{"compound": "ZrS2", "space_group": "#166", "system": "two-dimensional crystal, 5L", "lab value": "ZrS2 (P-3m1): ionisation energy 6.9 eV (single crystal, (001) face, photoemission threshold)", "method": "r²SCAN+D3(BJ)", "valence band maximum below the vacuum level [eV]": 6.66}
{"compound": "WMoO6", "space_group": "#6", "system": "two-dimensional crystal, 2L", "method": "SG4", "remark": "doubtful", "valence band maximum below the vacuum level [eV]": 7.56}
{"compound": "PbSnO3(100)", "space_group": "#12", "system": "12.6 Å slab", "method": "WC", "valence band maximum below the vacuum level [eV]": 6.35}
{"compound": "VGaO3", "space_group": "Cmcm", "system": "(110) surface, 9.0 Å film", "method": "HSE06", "remark": "not the ground state; doubtful: the cell's symmetry or starting geometry may have kept it from a lower structure", "valence band maximum below the vacuum level [eV]": 6.19}
{"compound": "CdSnGe2O6", "space_group": "C2/c", "system": "(001) surface, 7.9 Å film", "method": "LDA", "valence band maximum below the vacuum level [eV]": 5.61}
{"compound": "TlAuI6(100)", "space_group": "#12", "system": "14.7 Å slab", "method": "optB88-vdW", "valence band maximum below the vacuum level [eV]": 5.92}
{"compound": "Sr2SnO4(110)", "space_group": "#64", "system": "5.2 Å slab", "method": "WC", "valence band maximum below the vacuum level [eV]": 4.25}
{"compound": "Sr2Zn3O5", "system": "thin (010)-oriented layer, approximately 8 Å thick, indexed in the ordered unit cell, with Mg on the outermost Zn sites", "method": "vdW-DF3-opt1", "valence band maximum below the vacuum level [eV]": 4.50}
{"compound": "VSe2H", "space_group": "R3m", "system": "sheet, 2 layers", "method": "rVV10", "valence band maximum below the vacuum level [eV]": 5.61}
{"compound": "Cs2Cd2SPo2(010)", "space_group": "#12", "system": "11.8 Å slab", "method": "PBEsol", "valence band maximum below the vacuum level [eV]": 4.53}
{"compound": "GaAlSb2(100)", "space_group": "#31", "system": "4.3 Å slab", "method": "HSE06", "valence band maximum below the vacuum level [eV]": 5.66}
{"compound": "CsTl2NbTe4(100)", "space_group": "#121", "system": "20.5 Å slab", "method": "SCAN+rVV10", "valence band maximum below the vacuum level [eV]": 5.32}
{"compound": "MgCdS2(010)", "space_group": "#8", "system": "10.2 Å slab", "method": "PBEsol", "valence band maximum below the vacuum level [eV]": 6.24}
{"compound": "YLuO3(11-20)", "space_group": "#161", "system": "11.4 Å slab", "method": "WC", "valence band maximum below the vacuum level [eV]": 5.42}
{"compound": "Cs6AlSb3", "space_group": "P21/m", "system": "(010) surface, 12.9 Å film", "method": "r2SCAN", "valence band maximum below the vacuum level [eV]": 2.24}
{"compound": "In4NP3(11-20)", "space_group": "#156", "system": "6.0 Å slab", "method": "BEEF-vdW", "valence band maximum below the vacuum level [eV]": 5.43}